Formula & Space group & Case & Method & Remark & Result & expt. \\
\hline
La2Rh3Ni & R-3m & - & HISS+SOC & - & density of states within about 0.2 eV of the Fermi level 0.423 states/eV per atom & - \\
tetragonal Nb7Ir intermetallic & I4/mmm & fixed V7Ir cell & r2SCAN & - & calculated band gap 0.00 eV & - \\
rhombohedral lithium aluminum sulfide LiAlS2 & R-3m & - & r2SCAN+D4 & - & lowest optical phonon at the zone centre (negative if imaginary) -162.2 cm⁻¹; mean electronic relative permittivity 4.553; long-wavelength refractive index (mean over directions) 2.134; birefringence (extraordinary less ordinary index) -0.275 & - \\
TiTaAl2 & P2/m & - & r2SCAN+SOC & - & volume 16.8 Å³ per atom & - \\
AgAlO2 & P63/mmc & - & PBEsol & - & volume 11.0 Å³ per atom & volume 11.09 Å³/atom (diffraction) \\
Ta8Pd & I4/mmm & - & PBEsol & without LO-TO splitting & highest zone-center phonon frequency 177 cm⁻¹ & - \\
rhombohedral lead bismuth sulfide Pb3Bi2S6 & R-3m & - & r2SCAN+rVV10 & - & volume 26.1 Å³ per atom & Pb3Bi2S6 (Cmcm): volume 25.89 Å³/atom (diffraction) \\
rhombohedral scandium indium aluminum nitride Sc2InAlN4 & R-3m & - & PBEsol on HSE06 bands+SOC & - & hole mobility at 300 K (in the basal plane) 70.87 cm²/(V s); hole mobility at 300 K (along c) 251.3 cm²/(V s); hole mobility at 300 K (along the stress) 251.3 cm²/(V s); hole mobility at 300 K (across the stress, on average) 70.87 cm²/(V s) & - \\
tetragonal barium rhodium germanide BaRh2Ge2 & I4/mmm & - & MACE-MPA-0 (machine-learned potential) & - & volume 22.0 Å³ per atom & - \\
hexagonal molybdenum sulfide MoS3 & P63 & - & PET-MAD-S 1.6 (machine-learned potential) & without LO-TO splitting & highest zone-center phonon frequency 461 cm⁻¹ & - \\
monoclinic niobium molybdenum oxide Nb2MoO8 & Cm & - & HSE06 & - & volume 13.9 Å³ per atom & - \\
trigonal indium gallium nitride In2GaN3 & P3m1 & - & LDA & - & volume 13.8 Å³ per atom & - \\